Computed values

Compound, Space group, System, Functional, Remark, Result, experiment
WSe3, P6/mmm, -, GGA-PBEsol, -, bulk elastic modulus 62 GPa, -
GeHf2O8Sn, "Immm, orthorhombic", under 2.5 GPa, MACE-MPA-0 (machine-learned potential), without LO-TO splitting, highest Γ-point phonon frequency 766 cm⁻¹, -
Ge2SSe, "Pmn2_1, orthorhombic", "+2.4% (010) biaxial strain, out-of-plane dimension fixed", rev-vdW-DF2, -, m_e* 0.28 m_e, -
O7P2Pb2, "P2_1/c, monoclinic", under biaxial strain of +4.5% in the (001) plane, GLLB-SC, -, calculated band gap 6.6 eV, -
CN4Ta2Ti3, "Cm, monoclinic", -, PET-MAD-S 1.6 (machine-learned potential), without LO-TO splitting, highest Γ-point phonon frequency 653 cm⁻¹, -
PbSe2Zn, "R3m, rhombohedral", -, rev-vdW-DF2, -, density ρ 6.529 g cm⁻³; mean distance to the closest neighbouring atom 2.585 angstrom; a-axis length 4.077 angstrom; lattice parameter c 22.82 angstrom; avg. NN distance at the Zn site (4 neighbors) 2.500 angstrom, -
SnSi3O8, P2/m, "+1.5% uniaxial strain along [001], other dimensions held", HSE06@PBE, -, calculated band gap 4.8 eV, -
WMoN2, Pmma, +3% uniaxial strain along [010], r²SCAN, -, maximum distance from Mo to its first-shell neighbors 2.201 angstrom; average transverse strain -0.730 %, -
Ge2HfSi2Ti3, "Pm, monoclinic", "-2.25% (001) biaxial strain, out-of-plane dimension fixed", r²SCAN, -, mean distance to the closest neighbouring atom 2.500 angstrom; shortest Ge–neighbor distance in the first coordination shell 2.524 angstrom; maximum distance from Ge to its first-shell neighbors 2.954 angstrom, -
elpasolite Cl6Cs2InNa, -, -, GGA-PBEsol, -, calculated minimum direct energy gap 3.100 eV, "optical gap 4.9 eV (powder, UV-vis absorption)"
Hf2S7Sn2Te, "Cm, monoclinic", under 4 GPa, HSE, -, calculated band gap 0.5 eV, -
Hg4SSe2Te, "P-42m, tetragonal", -, GGA-PBEsol, -, G_H 12.97 GPa; isotropic Young's modulus in the Voigt–Reuss–Hill (VRH) scheme 35.83 GPa; elastic constant C11 60.71 GPa; elastic constant C12 45.11 GPa; elastic constant C13 45.17 GPa; elastic constant C33 59.96 GPa, -
CrB-type AlHf, "Cmcm, orthorhombic", -, r²SCAN, -, V/N 19 Å3/atom, -
BaS4Sc2Zr, "C2/m, monoclinic", -, GGA-PBE, -, DOS near E_F (about ±0.2 eV) 0.403 states/eV per atom, -
hcp Cu, -, under biaxial strain of +1% in the (11-20) plane, DFT-LDA, -, V/N 11 Å3/atom, unstrained Cu (Fm-3m): volume 11.81 Å³/atom (diffraction)
BrCu2P, "P-6m2, hexagonal", -, GGA-PBE, doubtful: it includes the strain energy of another functional's geometry, ΔE_f 0.1 eV atom⁻¹, -
Nb3Cr3Ga2, Pmm2, -, GGA-PBE, doubtful, maximum local spin moment 0.761 μB, -
InN2Sc, "C2/m, monoclinic", -, SevenNet-0 (machine-learned potential), -, G_H 85.18 GPa; isotropic Young's modulus in the Voigt–Reuss–Hill (VRH) scheme 219.3 GPa, -
cubic O3SrTi, "Pm-3m, cubic", "+1.5% (001) biaxial strain, out-of-plane dimension fixed", HSE, -, calculated minimum direct energy gap 3.627 eV, "unstrained O3SrTi (cubic perovskite, Pm-3m): smallest direct gap 3.75 eV"
CrFe3Ge8, "C222, orthorhombic", -, GGA-PBEsol, -, magnetic moment per atom 0.3 μ_B/atom, -
C2LiNa, "C2/c, monoclinic", under biaxial strain of -1.5% in the (001) plane, GGA-PBE, -, E_strain 1.401 meV/atom; average in-plane stress (tensile positive) -0.898 GPa, -
Al3GaO8Zn2, "Cm, monoclinic", under biaxial strain of +0.8% in the (100) plane, GGA-PBEsol, doubtful, harmonic mean of the directional hole effective masses 1.481 m_e, -
ScVB4, Pmmm, -, MS2, -, DOS near E_F (about ±0.2 eV) 0.199 states/eV per atom, -
Ti3HfCN3, R3m, +1% biaxial strain in the (0001) plane, GGA-PBE, -, calculated band gap 0.0 eV, -
MgO2Sn, "Pm, monoclinic", under 7.5 GPa, PET-MAD-S 1.6+D3(BJ) (machine-learned potential), -, V/N 14 Å3/atom, -
CoFe, "Cmmm, orthorhombic", under biaxial strain of -3% in the (001) plane, revPBE, -, V/N 11 Å3/atom, unstrained CoFe (Pm-3m): volume 11.66 Å³/atom (diffraction)
CCrNbSi, "P4/mmm, tetragonal", -, GGA-PBE, -, DOS near E_F (about ±0.2 eV) 0.559 states/eV per atom; ⟨v_F⟩ 3.643 10⁵ m/s; spin polarization around the Fermi energy 4.06 %; maximum local spin moment 1.861 μB, -
MoRuN2, P3m1, at 10 GPa, GGA-PBEsol, -, DOS near E_F (about ±0.2 eV) 0.688 states/eV per atom, -
Zr2PtCu, P4/mmm, -, r2SCAN+SOC, doubtful: it includes the strain energy of another functional's geometry, ΔE_f -0.6 eV atom⁻¹, -
Al2AsGaSb2, "P3m1, trigonal", -, r²SCAN, -, V/N 27 Å3/atom, -
C15 MgZn2, -, "-3% (001) biaxial strain, out-of-plane dimension fixed", GGA-PBEsol, doubtful, E_strain 18.82 meV/atom, -
Ag3AsS3, C2/c, -1% uniaxial strain along [001], r²SCAN, -, V/N 22 Å3/atom, unstrained Ag3AsS3 (C2/c): volume 21.53 Å³/atom (diffraction)